First-principles data

formula & symmetry & case & lab value & functional & remark & result \\
\hline
SiSn & Pmma & - & - & GFN1-xTB (tight binding) & - & average volume per atom 26.9 A^3/atom \\
CdSe & F-43m, no. 216 & with the lattice vectors of CdS & CdSe (F-43m): Young's modulus 53 GPa (film, on GaSb (211)B substrate, nanoindentation); unstrained CdSe (P63mc): shear modulus 15.3 GPa & PBE+D3(BJ) & - & Hill-averaged shear modulus GH 7.26 GPa; aggregate Young's modulus Y (VRH) 21.18 GPa; C11 88.89 GPa; C12 82.84 GPa; C44 12.87 GPa \\
TiV3O8 & P2/m & +0.5% biaxial strain in the (001) plane & - & r²SCAN & - & density of states N(E) averaged over approximately EF ± 0.4 eV 0.407 states/eV per atom; spin polarisation of the electronic states near the Fermi level 99.71 %; maximum spin magnetic moment on a single atom 1.309 μB; E(ε) − E(0) 0.466 meV per atom; average of the two in-plane principal stresses (tension taken as positive) 1.677 GPa \\
half-Heusler TiPtGe & F-43m, no. 216 & (001)-plane biaxial strain: +1.6% & - & GLLB-SC & - & calculated Eg^dir 2.150 eV \\
AgMg3 & P63/mmc & - & - & MACE-MPA-0 (machine-learned potential) & - & formation energy per atom -0.12 eV per atom \\
Cu3TaAs2I2 & Cc, no. 9 & - & - & GGA-PBEsol & - & average volume per atom 23.8 A^3/atom \\
Li2LaCd & Fm-3m, no. 225 & with the lattice vectors of Li2LaIn & - & GGA-PBE & - & calculated band gap 0.00 eV \\
WMo3O8 & P2/m & - & - & GGA-PBEsol & - & average volume per atom 10.9 A^3/atom \\
alpha-Ti & P6_3/mmc, no. 194 & (0001)-plane biaxial strain: +0.5% & - & GGA-PBE & without LO-TO splitting & top zone-centre optical mode 184 cm⁻¹ \\
ZrS3 & P21/m & -1% biaxial strain in the (001) plane & unstrained ZrS3 (P21/m): highest zone-centre phonon 529 cm⁻¹ (298 K, Ag mode, Raman) & GFN1-xTB (tight binding) & doubtful: it relaxed to a cell whose proportions differ from the given one's by over 8%; without LO-TO splitting & top zone-centre optical mode 468 cm⁻¹ \\
TaWMo2C4 & P-6m2, no. 187 & - & - & GGA-PBEsol & - & density of states N(E) averaged over approximately EF ± 0.2 eV 0.294 states/eV per atom \\
w-BN & P6_3mc, no. 186 & (0001)-plane biaxial strain: +1.5% & unstrained BN (F-43m): volume 5.91 Å³/atom (diffraction) & r²SCAN & - & average volume per atom 6.1 A^3/atom \\
HgTe & F-43m & - & a = 6.44 Å (sphalerite), density 8.04 g/cm³ (coloradoite) & GGA-PBEsol & - & cell length a 6.526 Å; ρ 7.842 g/cm^3; nearest-neighbor distance averaged over all atoms 2.826 Å \\
CsCl & Pm-3m, no. 221 & (110)-plane biaxial strain: -1.5% & unstrained CsCl (Pm-3m): band gap 8.1 eV & AM05 & - & calculated band gap 5.41 eV \\
CoPt3Si8 & Cmmm, no. 65 & - & - & GGA-PBEsol & doubtful: it includes the strain energy of another functional's geometry & formation energy per atom -0.51 eV per atom \\
AlP & P-6m2 & - & AlP (F-43m): bulk modulus 95 GPa & GGA-PBEsol & - & B0 95 GPa \\
Mg3Cd4SeTe6 & Cm, no. 8 & (001)-plane biaxial strain: -2% & - & HSE06@PBE & - & calculated Eg^dir 2.003 eV \\
Na2TiMoO6 & R3, no. 146 & - & - & GGA-PBEsol & doubtful & direction-averaged hole mass mh (harmonic mean) 2.847 m_0 \\
TaNb4CN4 & Amm2, no. 38 & under an applied pressure of 12 GPa & - & r²SCAN & - & longest N–X distance (X = first-shell neighbor) 2.244 Å; volume strain εV -3.403 % \\
Ag5PS4Cl2 & Amm2, no. 38 & - & a = 7.44, b = 11.17, c = 6.3 Å (single crystal, 296 K, single-crystal X-ray diffraction, on the paper's own axes) & GGA-PBEsol & - & cell length a 7.306 Å; b 11.11 Å; lattice parameter c 6.068 Å; ρ 5.189 g/cm^3; nearest-neighbor distance averaged over all atoms 2.321 Å; minimum distance from Ag to its nearest neighbors 2.461 Å \\
SrMgF4 & P4/mmm, no. 123 & - & SrMgF4 (Cmcm): density 3.9 g/cm³ (X-ray density, X-ray powder diffraction) & GGA-PBE & - & cell length a 3.806 Å; lattice parameter c 5.579 Å; ρ 3.861 g/cm^3; nearest-neighbor distance averaged over all atoms 2.301 Å \\
ScGa3O6 & R3, no. 146 & - & - & r²SCAN & - & average volume per atom 10.1 A^3/atom \\
half-Heusler TiNiSb & - & - & volume 16.87 Å³/atom (diffraction) & GGA-PBEsol & - & average volume per atom 16.9 A^3/atom \\
2H-WSe2 & P6_3/mmc, no. 194 & - & volume 20.26 Å³/atom (diffraction) & optB88-vdW & - & average volume per atom 21.5 A^3/atom \\
GaAl2N3 & P3m1, no. 156 & +1% biaxial (0001) strain at constant perpendicular cell length & GaAl2N3 (alloy, P63mc): band gap 4.87 eV (film, optical transmittance and reflectance) & HSE06@PBE & - & calculated band gap 3.96 eV \\
NiVO3F & P2_1/m, no. 11 & - & - & r²SCAN & - & magnetization M 0.00 μ_B/atom \\
Hf3Ta3BC5 & Cm, no. 8 & (001)-plane biaxial strain: +0.8% & - & PET-OMat-S (machine-learned potential) & - & E(ε) − E(0) 2.567 meV per atom; average of the two in-plane principal stresses (tension taken as positive) 4.280 GPa \\
Ba2TiVS6 & P-3m1, no. 164 & (11-20)-plane biaxial strain: +1.5% & - & LDA & - & ε⊥ (normal to the (11-20) plane) -0.959 % \\
ordered Si0.25Ge0.75 & P3m1, no. 156 & - & - & SevenNet-l3i5 (machine-learned potential) & - & formation energy per atom 0.02 eV per atom \\
Ti2Au3In3 & Amm2, no. 38 & - & - & GGA-PBEsol & - & density of states N(E) averaged over approximately EF ± 0.2 eV 0.653 states/eV per atom \\
BaNiSnTe4 & I-4 & +1.5% biaxial strain in the (001) plane, other dimensions held & - & vdW-DF & - & density of states N(E) averaged over approximately EF ± 0.2 eV 0.451 states/eV per atom \\
β-MgCl2 & - & - & volume 22.68 Å³/atom (diffraction) & CHGNet 0.3.0+D3(BJ) (machine-learned potential) & - & average volume per atom 22.3 A^3/atom \\